First-principles data

Ta$_{2}$O$_{5}$ in Pmmn, orthorhombic, biaxial ε$_{∥}$ = -1.5%, (100) plane by PBEsol → lattice parameter a 3.886 Å, unit cell dimension b 12.82 Å, c lattice constant 3.810 Å, calculated density 7.734 g/cm3, mean nearest-neighbor separation 1.925 Å, min. Ta–1NN distance 1.893 Å; vs experimental value: unstrained Ta2O5 (phase not stated): density = 8.2 g/cm³ (printed as specific gravity)
Cd$_{2}$ZnTe$_{3}$ in P3m1, trigonal by PBEsol → lattice parameter a 4.485 Å, c lattice constant 11.05 Å, calculated density 5.806 g/cm3, mean nearest-neighbor separation 2.719 Å
K$_{3}$Au$_{3}$Sb$_{2}$ in R$\bar{3}$m, rhombohedral by PBE → lattice parameter a 6.380 Å, c lattice constant 21.73 Å, calculated density 6.187 g/cm3, mean nearest-neighbor separation 3.069 Å, min. Au–1NN distance 2.696 Å, maximum first-shell bond length around gold 2.696 Å; vs experimental value: a = 6.198, c = 21.52 Å (diffraction)
Cr5Te8 in P-3m1 by PBE → lattice parameter a 7.892 Å, c lattice constant 6.174 Å, calculated density 6.387 g/cm3, mean nearest-neighbor separation 2.736 Å, min. Cr–1NN distance 2.720 Å, maximum first-shell bond length around chromium 3.087 Å
Au$_{9}$Ag$_{2}$CuIn$_{3}$ in P3m1, trigonal, under an applied pressure of 2 GPa by PBE → lattice parameter a 4.564 Å, c lattice constant 16.85 Å, calculated density 13.09 g/cm3, mean nearest-neighbor separation 2.717 Å, min. Au–1NN distance 2.573 Å, maximum first-shell bond length around gold 3.386 Å
A15 V$_{3}$Co by PBEsol → lattice parameter a 4.590 Å, calculated density 7.271 g/cm3, mean nearest-neighbor separation 2.363 Å; vs experimental value: a = 4.681 Å (A15)
SnSi$_{3}$C$_{2}$Ge$_{2}$ in Pmm2, orthorhombic, +0.75% strain applied along the [010] axis by PBEsol → lattice parameter a 3.187 Å, unit cell dimension b 3.810 Å, c lattice constant 10.75 Å, calculated density 4.736 g/cm3, mean nearest-neighbor separation 2.073 Å, min. Ge–1NN distance 2.360 Å
PdSbI in Pca21 by PBE+D3(BJ) → lattice parameter a 6.639 Å, unit cell dimension b 6.838 Å, c lattice constant 6.644 Å, calculated density 7.820 g/cm3, mean nearest-neighbor separation 2.731 Å, min. I–1NN distance 2.863 Å
Hg2SeTe in R3m by PBEsol → lattice parameter a 4.480 Å, c lattice constant 21.94 Å, calculated density 7.938 g/cm3, mean nearest-neighbor separation 2.700 Å, min. Hg–1NN distance 2.652 Å, maximum first-shell bond length around mercury 2.819 Å
W$_{4}$Se$_{7}$Te in P3m1, trigonal, biaxial ε$_{∥}$ = -3.6%, (0001) plane by PBE+D3(BJ) → lattice parameter a 3.186 Å, c lattice constant 26.20 Å, calculated density 10.21 g/cm3, mean nearest-neighbor separation 2.532 Å, min. Se–1NN distance 2.511 Å, maximum first-shell bond length around selenium 2.519 Å
epsilon-TaN in P$\bar{6}$2m, hexagonal by PBEsol → lattice parameter a 5.184 Å, c lattice constant 2.898 Å, calculated density 14.40 g/cm3, mean nearest-neighbor separation 2.078 Å, min. N–1NN distance 2.039 Å, maximum first-shell bond length around nitrogen 2.155 Å; vs experimental value: a = 5.185, c = 2.908 Å (ε, hexagonal, powder, Debye-Scherrer X-ray diffraction), density = 14.1 g/cm³ (hexagonal, directly measured, not X-ray density)
MgMnPt4 in I4/mcm by PBE → lattice parameter a 5.926 Å, c lattice constant 11.06 Å